Computed values

We ran r2SCAN on Np(P2S6)2 (I41/a) and found that its energy of formation is -0.56 eV/atom.

We ran r2SCAN+U on cubic cerium zirconate (Ce2Zr2O7) (Fd-3m, no. 227) and found that its energy of formation is -3.89 eV/atom.

We ran r2SCAN on TiGeO4 (I-4m2) and found that its energy of formation is -2.52 eV/atom.

When monoclinic BiMoO4F (C2/m, no. 12) is calculated with r2SCAN, the energy of formation is -2.04 eV/atom.

When farringtonite (magnesium phosphate) is calculated with r2SCAN, the energy of formation is -2.85 eV/atom. Experiment gives Mg3(PO4)2 (P21/c) a formation enthalpy of -3780 kJ/mol (powder, 298 K, tabulated thermochemical value).

When ScAlSe3 (Ama2) is calculated with r2SCAN+rVV10, the energy of formation is -1.47 eV/atom.

When monoclinic SrCrF5 (C2/c, no. 15) is calculated with r2SCAN+U, the energy of formation is -3.55 eV/atom.

When tetragonal CsAgCl2 is calculated with r2SCAN+rVV10, the energy of formation is -1.51 eV/atom.

When orthorhombic Cu3VO6 (Cmc21, no. 36) is calculated with r2SCAN, the energy of formation is -1.29 eV/atom.

We ran r2SCAN on CNGS (CNGS) and found that its energy of formation is -2.87 eV/atom.

When monoclinic Sn5Se7 (C2/m, no. 12) is calculated with r2SCAN+rVV10, the energy of formation is -0.43 eV/atom.

We ran r2SCAN on cubic UNi4In (F-43m, no. 216) and found that its energy of formation is -0.24 eV/atom.

We ran r2SCAN on β-Na2CuP2O7 and found that its energy of formation is -2.17 eV/atom.

We ran r2SCAN on double perovskite strontium magnesium tungstate (I4/m, no. 87) and found that its energy of formation is -3.02 eV/atom.

We ran r2SCAN on AgRhTeO6 (P-31c) and found that its energy of formation is -0.76 eV/atom.

When double perovskite La2MgHfO6 is calculated with r2SCAN, the energy of formation is -3.63 eV/atom.

We ran r2SCAN+rVV10 on hexagonal Ba3SbBO3 (P63/mmc, no. 194) and found that its energy of formation is -2.57 eV/atom.

We ran r2SCAN on hexagonal zinc oxide (ZnO) (P63mc, no. 186) and found that its energy of formation is -1.63 eV/atom. Experiment gives ZnO (wurtzite, P63mc) a formation enthalpy of -83.17 kcal/mol.

We ran r2SCAN+rVV10 on tetragonal ThSbTe (P4/nmm, no. 129) and found that its energy of formation is -1.23 eV/atom.

We ran r2SCAN+rVV10 on Rb2LiAlBi2 (Ibam) and found that its energy of formation is -0.53 eV/atom.

We ran r2SCAN on tetragonal RbNa3Li12Si4O16 (I4/m, no. 87) and found that its energy of formation is -2.51 eV/atom.

We ran r2SCAN on hexagonal YNbN2 (P63/mmc, no. 194) and found that its energy of formation is -1.65 eV/atom.

When orthorhombic ordered MgSe0.75S0.25 (Pmn21, no. 31) is calculated with r2SCAN+rVV10, the energy of formation is -1.50 eV/atom.

When cubic ScRhTe (F-43m, no. 216) is calculated with r2SCAN, the energy of formation is -1.20 eV/atom.

We ran r2SCAN+U on orthorhombic NiPdPt2O6 (Cmmm, no. 65) and found that its energy of formation is -0.84 eV/atom.

We ran r2SCAN on cubic BaLu2O4 (Fd-3m, no. 227) and found that its energy of formation is -3.53 eV/atom.

When Cs2NaInCl6 (Fm-3m) is calculated with r2SCAN+rVV10, the energy of formation is -2.05 eV/atom.

We ran r2SCAN+rVV10 on Sr2SiTe2S2 (P21/m) and found that its energy of formation is -1.53 eV/atom.

When γ-SeO2 (Pmc21) is calculated with r2SCAN+rVV10, the energy of formation is -0.75 eV/atom. In the lab, SeO2 (P42/mbc) shows a formation enthalpy of -225 kJ/mol (298 K).

When rhombohedral Cs2Cd(SeO3)2 (R-3m, no. 166) is calculated with r2SCAN, the energy of formation is -1.40 eV/atom.

When orthorhombic Dy2TiO5 (Pnma, no. 62) is calculated with r2SCAN, the energy of formation is -3.77 eV/atom.

We ran r2SCAN on monoclinic Gd2SCl4 (C2/c, no. 15) and found that its energy of formation is -2.55 eV/atom.